## L12 Pt3Sn (Pm-3m), at 6 GPa
r2SCAN results
average DOS within approximately ±0.2 eV of the Fermi level: 0.276 states/eV per atom
mean carrier speed at the Fermi energy: 3.347 10⁵ m/s
melting point: 1594 K
measured: Pt3Sn (Pm-3m) at ambient pressure: melting point 1675 K (polycrystal, differential thermal analysis)

## zirconium telluride ZrTe2, nanosheet, +1% uniaxial strain along the shortest lattice vector, other dimensions fixed
PBE results
average DOS within approximately ±0.2 eV of the Fermi level: 0.286 states/eV per atom
strain energy per atom: 0.228 meV atom⁻¹
in-plane uniaxial stress (+ tensile, − compressive): 0.335 N/m

## intermetallic CuSn2 (#38), under 1.5 GPa pressure
PBEsol results
average DOS within approximately ±0.2 eV of the Fermi level: 0.426 states/eV per atom

## GeSi2C2Sn (#44)
r²SCAN+rVV10 results
average DOS within approximately ±0.2 eV of the Fermi level: 0.232 states/eV per atom

## face-centered cubic Au
WC results
average DOS within approximately ±0.2 eV of the Fermi level: 0.275 states/eV per atom
mean carrier speed at the Fermi energy: 13.83 10⁵ m/s
stiffness matrix element C12: 158.8 GPa
stiffness matrix element C44: 40.80 GPa
measured: C12 157 GPa (single crystal, 298 K, adiabatic), C44 42 GPa (fcc, 298 K)

## platinum palladium nickel silicide PtPd2NiSi4 (#6), -1.5% biaxial strain parallel to (001)
PBEsol results
average DOS within approximately ±0.2 eV of the Fermi level: 0.316 states/eV per atom
strain energy per atom: 5.293 meV atom⁻¹
average of the two in-plane principal stresses (tension taken as positive): -4.062 GPa

## yttrium silver germanide YAgGe (#189)
SCAN results
remark: doubtful: the k-mesh, or the interpolation on it, may be too coarse
average DOS within approximately ±0.2 eV of the Fermi level: 0.119 states/eV per atom

## BaMnO2S (#123), constrained to the BaTiO2S lattice
PBEsol results
average DOS within approximately ±0.2 eV of the Fermi level: 0.675 states/eV per atom
spin polarization near the Fermi level: 54.70 %
max. atomic spin moment ms: 3.117 μB

## intermetallic KSn2 (#227), constrained to the KBi2 lattice
TPSS results
remark: doubtful
average DOS within approximately ±0.2 eV of the Fermi level: 0.990 states/eV per atom

## PbCdS2 (P4/mmm), on the lattice of PbCdSe2
PBE results
average DOS within approximately ±0.2 eV of the Fermi level: 0.128 states/eV per atom

## manganese tungsten fluoride MnWF6 (#148), -0.8% biaxial strain parallel to (0001)
PW91 results
average DOS within approximately ±0.2 eV of the Fermi level: 0.842 states/eV per atom
spin polarization near the Fermi level: -100 %
max. atomic spin moment ms: 4.564 μB

## Hg2AsF (#160)
PBE+D3(BJ) results
average DOS within approximately ±0.2 eV of the Fermi level: 0.226 states/eV per atom
mean carrier speed at the Fermi energy: 5.002 10⁵ m/s

## osmium iridium selenide OsIrSe4 (#10), under 2 GPa pressure
LDA results
average DOS within approximately ±0.2 eV of the Fermi level: 0.871 states/eV per atom

## BaNi2AsSb (#107)
LDA results
average DOS within approximately ±0.2 eV of the Fermi level: 0.709 states/eV per atom

## Ge3C (P-4m2), +1.2% shear strain between [100] and [001]
GFN1-xTB (tight binding) results
average DOS within approximately ±0.2 eV of the Fermi level: 0.065 states/eV per atom
strain energy per atom: 0.412 meV atom⁻¹
shear stress τ: 0.612 GPa

## Cr3SnP (P-421m)
r²SCAN+rVV10 results
remark: doubtful
average DOS within approximately ±0.2 eV of the Fermi level: 0.453 states/eV per atom
spin polarization near the Fermi level: 45.76 %
max. atomic spin moment ms: 3.095 μB

## tin germanide SnGe7 (#8), under 1 GPa pressure
GFN1-xTB (tight binding) results
average DOS within approximately ±0.2 eV of the Fermi level: 0.026 states/eV per atom

## intermetallic CaCdSn2 (#38)
RPBE+SOC results
average DOS within approximately ±0.2 eV of the Fermi level: 0.393 states/eV per atom
mean carrier speed at the Fermi energy: 6.684 10⁵ m/s

## intermetallic PdPb2 (#140), -1% biaxial strain parallel to (001)
r2SCAN results
average DOS within approximately ±0.2 eV of the Fermi level: 0.485 states/eV per atom
strain energy per atom: 1.784 meV atom⁻¹
average of the two in-plane principal stresses (tension taken as positive): -1.137 GPa

## cadmium bismuth oxide CdBi2O6 (#12)
WC results
remark: doubtful
average DOS within approximately ±0.2 eV of the Fermi level: 0.070 states/eV per atom

## zirconium tin telluride ZrSnTe4, nanosheet
PW91 results
average DOS within approximately ±0.2 eV of the Fermi level: 0.323 states/eV per atom

## TaNb2CN2 (#5)
WC results
average DOS within approximately ±0.2 eV of the Fermi level: 0.434 states/eV per atom

## zirconium ruthenium carbide ZrRu3C (#221)
PBE results
average DOS within approximately ±0.2 eV of the Fermi level: 0.294 states/eV per atom

## ZrVSe2Te2, nanosheet
PW91 results
average DOS within approximately ±0.2 eV of the Fermi level: 0.561 states/eV per atom
spin polarization near the Fermi level: 56.95 %
max. atomic spin moment ms: 1.269 μB

## intermetallic MgCu2 (#227), -2.25% biaxial strain parallel to (111)
PBEsol results
average DOS within approximately ±0.2 eV of the Fermi level: 0.401 states/eV per atom
strain energy per atom: 9.741 meV atom⁻¹
average of the two in-plane principal stresses (tension taken as positive): -5.114 GPa

## TlSbPBr (#160)
r2SCAN results
average DOS within approximately ±0.2 eV of the Fermi level: 0.093 states/eV per atom

## ZnGePAs (#160), under 2 GPa pressure
PBE+D3 results
average DOS within approximately ±0.2 eV of the Fermi level: 0.073 states/eV per atom

## intermetallic AgCuNiSn (#160)
AM05 results
average DOS within approximately ±0.2 eV of the Fermi level: 0.414 states/eV per atom

## intermetallic TiTaW2Mo4 (#166)
SCAN results
average DOS within approximately ±0.2 eV of the Fermi level: 0.586 states/eV per atom

## copper tin zinc oxide CuSn2ZnO4 (#99), under 8 GPa pressure
optB86b-vdW results
average DOS within approximately ±0.2 eV of the Fermi level: 0.220 states/eV per atom

## titanium niobium nitride TiNbN2 (#123)
PBEsol results
average DOS within approximately ±0.2 eV of the Fermi level: 0.462 states/eV per atom
ΔE relative to C2/m: 10.76 meV atom⁻¹

## tungsten molybdenum nitride WMo3N2 (#44), +1.6% biaxial strain parallel to (100)
LDA results
average DOS within approximately ±0.2 eV of the Fermi level: 0.541 states/eV per atom